DFT results

## pyrochlore Sc$_{2}$Mn$_{2}$O$_{7}$
r2SCAN meta-GGA results
unit cell dimension a: 9.576 angstrom
observed: a = 9.586 Å

## Mg10Ag12CdPb [C2/m]
SG4 results
remark: doubtful: it includes the strain energy of another functional's geometry
ΔH$_{f}$: -0.19 eV atom⁻¹